Computed values

When rock-salt NaBr ((001) in-plane biaxial strain of +1.5%) is calculated with PW91, the strain energy is 1.027 meV atom⁻¹ and the average in-plane stress (σ_xx + σ_yy)/2 (tensile > 0) is 0.615 GPa.

When Li₄TeO₅ (#2) is calculated with PBE, the harmonic average of the effective mass of holes over crystal directions is 2.480 m₀.

We ran LDA on a sheet of Al2InGaTeSe3 (remark: doubtful) and found that its electron affinity (EA) is 4.15 eV.

We ran LDA on Sc₄Te₂Se (#166) ((0001) in-plane biaxial strain of -2%) and found that its density of states N(E) averaged over approximately E_F ± 0.2 eV is 0.966 states/eV per atom.

We ran PBEsol on TiMoN₂ (#187) (fixed ZrMoN₂ cell) and found that its density of states N(E) averaged over approximately E_F ± 0.2 eV is 0.684 states/eV per atom and its average v_F is 2.262 10⁵ m/s.

When Ru₂NbN₂ (#160) is calculated with PBE (remark: doubtful: the cell's symmetry or starting geometry may have kept it from a lower structure), the density of states N(E) averaged over approximately E_F ± 0.2 eV is 0.617 states/eV per atom.

We ran PBEsol on Cd₃SeTe₂ (#44) (+1.2% [010]/[100] shear strain) and found that its harmonic average of the effective mass of holes over crystal directions is 0.130 m₀, its strain energy is 0.112 meV atom⁻¹ and its shearing stress is 0.107 GPa.

In the lab, GeO2 (P3221) shows a band gap of 6.6 eV (hexagonal, quartz type). We ran LDA on α-quartz GeO₂ (#154) and found that its calculated bandgap energy is 3.71 eV.

When Ge2Si (Imm2) (at 4 GPa) is calculated with PET-MAD-S 1.6 (machine-learned potential), the lowest q = 0 optical phonon frequency ν_opt (minus sign if imaginary) is 87.66 cm-1.

When Sc2HfO5 (Cmc21) (-1.2% uniaxial strain along [100]) is calculated with PBEsol, the calculated bandgap energy is 4.67 eV.

We ran MACE-MPA-0 (machine-learned potential) on NbTiN₂ (#123) and found that its bulk modulus is 280 GPa.

When Co₄InAlB₄ (#65) is calculated with PBEsol, the density of states N(E) averaged over approximately E_F ± 0.2 eV is 0.602 states/eV per atom.

When YSc6N7 (C2/m) (-2% biaxial strain in the (010) plane) is calculated with PBEsol, the cell volume per atom is 11.3 Å^3/atom.

We ran PBEsol on AlB2-type HfB₂ (#191) and found that its density of states N(E) averaged over approximately E_F ± 0.2 eV is 0.101 states/eV per atom.

When HfGeSi₄N₈ (#216) is calculated with GLLB-SC (remark: doubtful), the harmonic average of the effective mass of holes over crystal directions is 1.550 m₀.

When Ti₂CS₂ (#139) is calculated with optB88-vdW (remark: doubtful: it includes the strain energy of another functional's geometry), the formation energy per atom is -0.92 eV atom⁻¹.

Experiment gives unstrained TaV2 (Fd-3m) a volume of 15.29 Å³/atom (diffraction). We ran PET-OMAD-S (machine-learned potential) on C15 TaV2 (Fd-3m) (+1.2% biaxial strain in the (001) plane) and found that its cell volume per atom is 14.7 Å^3/atom.

We ran PBE+D3(BJ) on SbNbTe4 (P-6m2) and found that its lattice parameter along the a axis is 3.684 Å, its unit-cell parameter c is 14.15 Å, its crystal density is 7.237 g/cm3, its average nearest-neighbor distance ⟨d_NN⟩ is 2.914 Å, its distance from antimony to the closest atom in its first coordination shell is 3.028 Å and its first-shell Sb bond distance (max.) is 3.028 Å.

We ran PW91 on PbIn₂O₄ (#9) (remark: doubtful: it includes the strain energy of another functional's geometry) and found that its formation energy per atom is -1.32 eV atom⁻¹.

We ran r2SCAN on AuAg2Bi2 (Cmce) (+2.4% biaxial strain in the (100) plane) and found that its strain energy is 6.240 meV atom⁻¹ and its average in-plane stress (σ_xx + σ_yy)/2 (tensile > 0) is 1.721 GPa.

When In₂B₂N₃P (#25) (2 GPa) is calculated with GLLB-SC, the effective mass of electrons is 0.26 m₀.

When BaAl₂HfO₆ (#123) (2.5 GPa) is calculated with optB86b-vdW, the effective mass of electrons is 0.55 m₀.

When TaNbCN (#6) is calculated with PBEsol, the cell volume per atom is 13.3 Å^3/atom.

We ran PBEsol on In2Ga3AlN6 (P3m1) and found that its v_t (polycrystal) is 3.634 km s⁻¹ and its Debye temperature Θ_D from the average sound velocity is 519.8 K.

We ran r2SCAN on a sheet of GeS and found that its electron affinity (EA) is 3.30 eV.

We ran vdW-DF-cx on V2S3Te (P3m1) (remark: doubtful: it includes the strain energy of another functional's geometry) and found that its formation energy per atom is -0.90 eV atom⁻¹.

We ran r2SCAN on La-123 (Ba₂LaCu₃O₇) (+2% biaxial strain parallel to (001), zero out-of-plane strain) (remark: doubtful) and found that its strain energy is 10.03 meV atom⁻¹.

We ran PBE on PdCo₃ (#166) ((0001) in-plane biaxial strain of -0.75%) and found that its ε_zz (z normal to the (0001) plane) is 0.519 %.

We ran PET-MAD-S 1.6 (machine-learned potential) on LiCaLaHf3O9 (P3m1) and found that its cell volume per atom is 13.8 Å^3/atom.

When TiNbRu₄RhAl₃ (#38) is calculated with PET-OMat-S (machine-learned potential), the cell volume per atom is 14.4 Å^3/atom.

When GaAl₂P₂As (#44) is calculated with r2SCAN, the harmonic average of the effective mass of holes over crystal directions is 0.287 m₀.

We ran PBEsol on Al2PAs (R3m) and found that its effective mass of electrons is 0.32 m₀.